DFT results

PBE+D4 gives rock salt InN a K0 of 168 GPa. Experiment gives it a bulk modulus of 170 GPa (rocksalt). MACE-MPA-0 (machine-learned potential) gives MgBaAsCl (P4/nmm, No. 129) a K0 of 36 GPa. MACE-MPA-0 (machine-learned potential) gives NaInO (P4/mmm, No. 123) a K0 of 61 GPa. MACE-MPA-0+D3(BJ) (machine-learned potential) gives PbAl2ZrO6 (P4/mmm) a K0 of 180 GPa. MACE-MPA-0 (machine-learned potential) gives Y2Mg3As4 (P-43m, No. 215) a K0 of 51 GPa. MACE-MPA-0+D3(BJ) (machine-learned potential) gives PtSnS2Se2 (Pm, No. 6) a K0 of 41 GPa. SevenNet-l3i5 (machine-learned potential) gives Mn2Ni4MgSi (R-3m) a K0 of 124 GPa. MACE-MPA-0 (machine-learned potential) gives Ru2TiLaO6 (R3, No. 146) a K0 of 174 GPa. MACE-MPA-0+D3(BJ) (machine-learned potential) gives Zn6MgO7 (C2/m, No. 12) a K0 of 188 GPa. MACE-MPA-0 (machine-learned potential) gives AlGaIn2S6 (R3, No. 146) a K0 of 80 GPa. MACE-MPA-0 (machine-learned potential) gives ordered NiIn0.5Al1.5 (Fmm2, No. 42) a K0 of 96 GPa. MACE-MPA-0 (machine-learned potential) gives ZrSrO2Te (P4/mmm, No. 123) a K0 of 91 GPa. r²SCAN gives AlGaIn2Se6 (P-6m2, No. 187) a K0 of 67 GPa. PBE+D3(BJ) gives CdI2-type MgBr2 (P-3m1) a K0 of 20 GPa. PBE gives Au (Fm-3m) a K0 of 140 GPa. When Au (Fm-3m) is measured, the bulk modulus is 173.2 GPa (298 K, isothermal). r2SCAN+rVV10 predicts that L12 Ir3Hf has a K0 of 310 GPa. In the lab, it shows a bulk modulus of 279 GPa (powder, high-pressure X-ray diffraction).